PET-OMAD-S (machine-learned potential) predicts that Ti2ZnN [R-3m] has a mean atomic volume of 12.6 Å³/atom.

DFT (PBEsol) gives trigonal AlNi2Sn2 [P-3m1, trigonal] a mean atomic volume of 16.5 Å³/atom.

SevenNet-l3i5 (machine-learned potential) gives tetragonal MnZnZr2 [P4/mmm, tetragonal] a mean atomic volume of 17.9 Å³/atom.

EAM (force field) gives orthorhombic MgPd3 [Pmmn, orthorhombic] a mean atomic volume of 16.2 Å³/atom.

rev-vdW-DF2 predicts that HfSnS4 [C2/m] has a mean atomic volume of 22.7 Å³/atom.

r2SCAN meta-GGA predicts that tetragonal Co4CuRhTi2 [P4/mmm, tetragonal] ((2,2) superlattice) (remark: doubtful) has a mean atomic volume of 12.2 Å³/atom.

HSE06 hybrid DFT gives Cu2Zn2Ge [P-3m1] a mean atomic volume of 14.9 Å³/atom.

MACE-MPA-0 (machine-learned potential) gives KAlO2 [P63/mmc] a mean atomic volume of 11.5 Å³/atom. When KAlO2 (Pbca) is measured, the volume is 14.35 Å³/atom (diffraction).

DFT (PBEsol) predicts that monoclinic BaO8Sr [P2/m, monoclinic] ((1,1) superlattice) has a mean atomic volume of 15.8 Å³/atom.

DFT (PBEsol) predicts that rhombohedral BGaHf2 [R3m, rhombohedral] has a mean atomic volume of 17.1 Å³/atom.

MACE-MPA-0 (machine-learned potential) predicts that SrGeN [P4/nmm] has a mean atomic volume of 19.2 Å³/atom.

r2SCAN meta-GGA gives rhombohedral BiLu2Sb [R-3m, rhombohedral] a mean atomic volume of 28.9 Å³/atom.